Simulation summary

crystal	space group	case	functional	remark	result	observed
Br2 Mo1 P2 W1	P-6m2	-	rev-vdW-DF2	-	formation energy per atom -0.05 eV/atom	-
α-quartz SiO2	P3221	-	PET-MAD-S 1.6 (machine-learned potential)	-	mean atomic volume 12.7 Å³/atom	volume = 12.55 Å³/atom (diffraction)
zinc indium aluminum oxide (Zn2InAlO5)	P63/mmc	biaxially strained by +1% in the (0001) plane	r2SCAN	-	calculated smallest valence-to-conduction band gap at the same k-point 2.155 eV	-
2H-AlN	-	biaxially strained by +3% in the (0001) plane	GW (G0W0 from LDA)	-	calculated smallest valence-to-conduction band gap at the same k-point 5.224 eV	unstrained AlN (P63mc): band gap = 6.1 eV
Cd4 Hg1 S4 Se1	I-4m2	-	LDA	-	effective mass of electrons 0.06 m_0	-
AgGaSSe	P1	P1 order with 67% unlike pairs	HSE06	-	calculated energy gap 1.59 eV	AgGaSSe (alloy, I-42d): band gap = 2.33 eV (nanostructure, UV-vis absorption edge extrapolation)
barium lead titanium oxide (BaPbTi2O6)	P4/mmm	biaxially strained by +2% in the (110) plane	PBE	-	lattice parameter a 4.016 Å; lattice parameter c 8.145 Å; density 6.784 g/cm3; mean nearest-neighbour (NN) spacing 2.170 Å; minimum first-shell coordination distance d_min of Ti 2.003 Å; longest Ti–X distance (X = first-shell neighbor) 2.070 Å	-
molybdenum carbide (MoC)	P63mc	-	PBEsol	-	density 7.659 g/cm3; mean nearest-neighbour (NN) spacing 2.041 Å; lattice parameter a 3.529 Å; lattice parameter c 8.681 Å; mean bond length between the Mo site and its 4 nearest neighbours 2.058 Å	MoC (phase not stated): density = 8.88 g/cm³ (X-ray)
As1 In3 P2	P3m1	-	PBEsol	-	Voigt–Reuss–Hill shear modulus 30.37 GPa; Hill-averaged Young's modulus 78.47 GPa; single-crystal elastic constant C11 110.0 GPa; single-crystal elastic constant C12 42.64 GPa; single-crystal elastic constant C13 35.62 GPa; single-crystal elastic constant C33 117.4 GPa	-
BaSrTi2O6	P4mm	+1.5% biaxial strain in the (001) plane	rigid-ion Morse (force field)	doubtful	strain energy 3.935 meV per atom; half-trace of the in-plane stress tensor (compression negative) 3.266 GPa	-
bct Sn	I4/mmm	-	PBEsol	-	mean atomic volume 26.1 Å³/atom	volume = 29.51 Å³/atom (diffraction)
Cd2 Mn2 Se1 Te3	Cm	biaxially strained by +4.5% in the (001) plane	PBEsol	-	maximum local spin moment 4.182 Bohr magnetons; strain energy 17.55 meV per atom; half-trace of the in-plane stress tensor (compression negative) 2.067 GPa	-